Simulation summary

| Crystal | Space group | System | measured | Theory | Remark | Result |
|---|---|---|---|---|---|---|
| In₂Ga₄AlP₇ | No. 44 | - | - | DFT-PBEsol | - | electron effective mass 0.28 m_e |
| Pt3Se4Te2 | P3m1 | - | - | r2SCAN+D3(BJ) | - | lowest optical phonon at the zone centre (negative if imaginary) 30.42 cm⁻¹ |
| RaSnF₆ | No. 148 | P = 6 GPa | - | DFT-PBEsol | - | static dielectric constant 7.6 |
| MgTe | No. 166 | uniaxial strain ε = +2% along [112̄0] | unstrained MgTe (P63mc): volume = 32.42 Å³/atom (diffraction) | r2SCAN+rVV10 | - | volume 33.3 Å³/atom |
| Ba₃HfTi₂O₉ | No. 164 | - | - | MGGAC | - | electron effective mass 0.71 m_e |
| MnZn₃O₄ | No. 215 | - | - | HISS | doubtful | calculated band gap 2.42 eV |
| Ga5AlP4As2 | P3m1 | +2% uniaxial strain along [11-20], other dimensions held | - | DFT (LDA) | - | calculated smallest direct gap 0.682 eV |
| Mg₃HgTe₄ | No. 215 | P = 4 GPa | - | B1WC | - | calculated band gap 2.20 eV |